SrCu2GeSb2 (No. 164); r²SCAN; volume 22.7 Å³/atom
α-SrSiO3 (C2/c), -1.2% uniaxial strain along [010]; rigid-ion Morse (force field); volume 15.3 Å³/atom; vs lab value: unstrained SrSiO3 (C2/c): volume = 14.87 Å³/atom (293 K, diffraction)